DFT results

Within PW91, HfN (P63/mmc) (+3.6% uniaxial strain along [0001], other dimensions held) is found to have a DOS within ~0.2 eV of E_F of 0.293 states/eV per atom. Within PET-OMAD-S+D3(BJ) (machine-learned potential), wittichenite Cu3BiS3 (-1.2% (100) biaxial strain) is found to have an atomic volume of 16.8 Å³/atom. When unstrained Cu3BiS3 (P212121) is measured, the volume is 19.26 Å³/atom (diffraction). Within DFT (PBEsol), LiCu4BiO4 (No. 5) is found to have a ΔE_f of -0.87 eV atom⁻¹. YCl (yttrium monochloride) (No. 166) (fixed ZrCl cell) was studied in PBE+D3(BJ), where its average nearest-neighbour interatomic distance equals 2.670 Å and its mean bond length between the Y site and its 3 nearest neighbours equals 2.670 Å. Within SevenNet-l3i5 (machine-learned potential), Pb4S3Se (No. 47) is found to have a ΔE relative to the I4/mmm configuration of -0.607 meV atom⁻¹. Within SevenNet-l3i5 (machine-learned potential), Pb3Tl2O5F2 (No. 139) (remark: without LO-TO splitting) is found to have an ω_max(Γ) of 536 cm^-1. InLiO (P4/mmm) (+1.5% biaxial strain in the (110) plane) was studied in DFT (PBEsol), where its calculated E_gap equals 0.00 eV. Within DFT (PBEsol), Ca2ScTaO6 (No. 123) is found to have an atomic volume of 12.8 Å³/atom.